Simulation summary

Q: What does hybrid DFT (HSE06) give for a neutral S vacancy (5-fold site) in Sr2SiS4 [Ama2] (28-atom cell)?
A: The theoretical max. energy gap near EF is 2.956 eV and the theoretical E_LUMO − E_HOMO is 2.956 eV.
Measurements on undoped Sr2SiS4 (monoclinic P21/m) find a band gap of 4.35 eV (powder, diffuse reflectance).

Q: What does DFT-LDA give for MnAg₄Au₄Cu₂ [Cm]?
A: The magnetization M is 0.37 μB per atom.

Task: estimate the rVV10 result for neutral antisite molybdenum on the vanadium sublattice (Mo_V) (next to 2 S and 4 Se) in MoVS₃Se [Pmm2] (24-atom cell).
Answer: D(E) averaged from about 0.4 eV below to about 0.4 eV above EF 0.519 states/eV per atom

Task: estimate the hybrid DFT (HSE06) result for a substitutional carbon impurity at the oxygen site (C_O) (site 1 of 3) in high-pressure δ-vanadia (10% C).
Answer: cell length a 12.15 Å, lattice constant b 4.671 Å, c 5.364 Å, mean dopant-site bond length (CN = 2) 1.933 Å and change in average atomic volume 3.638 %

Task: estimate the DFT (PBEsol) result for a substitutional titanium impurity at the tantalum site (Ti_Ta) (site 3 of 3) in Ta₃NbC₄ [R3̄m] (16.7% Ti).
Answer: D(E) averaged from about 0.4 eV below to about 0.4 eV above EF 0.315 states/eV per atom

Q: What does DFT (r2SCAN) give for a substitutional chromium impurity at the zinc site (Cr_Zn) (site 1 of 2) in 4H-zinc(II) sulfide (1 in 16)?
A: The cell length a is 3.809 Å, the c is 12.53 Å, the mean dopant-site bond length (CN = 4) is 2.381 Å and the change in average atomic volume is 0.516 %.

Q: What does PET-MAD-S 1.6 (machine-learned potential) give for a (110)-oriented surface of MnP-type iridium monosilicide (7.0 Å film)?
A: The surface energy σ is 2.23 J m⁻².

Q: What does DFT (r2SCAN) give for Ag substituting for Sn in SnGeBi2Se5 [Cm] (1 in 4)?
A: The cell length a is 13.20 Å, the lattice constant b is 5.834 Å, the c is 9.409 Å, the mean dopant-site bond length (CN = 6) is 2.878 Å and the change in average atomic volume is -2.227 %.

Q: What does DFT (PBEsol) give for nickel(II) orthosilicate (Ni₂SiO₄) [Fd3̄m]?
A: The cell length a is 8.019 Å.
In experiments on Ni2SiO4 (Fd-3m), a = 8.044 Å (single crystal, 296 K, single-crystal X-ray diffraction at 23 C).

Q: What does DFT (r2SCAN) give for Zr₄CSb₂As [P3̄m1]?
A: The V/N is 20.2 Å³/atom.

Task: estimate the PBEsol+DMFT result for a substitutional chromium impurity at the cadmium site (Cr_Cd) in zinc blende cadmium(II) sulfide (1 in 16).
Answer: largest persistent d-electron local moment in the paramagnet 3.868 μ_B and largest instantaneous d-shell moment m_inst 3.939 μ_B

Q: What does PBEsol+DMFT give for a (110)-oriented surface of RhNiCuZn [F4̄3m] (6.1 Å film)?
A: The theoretical E_gap is 0.00 eV.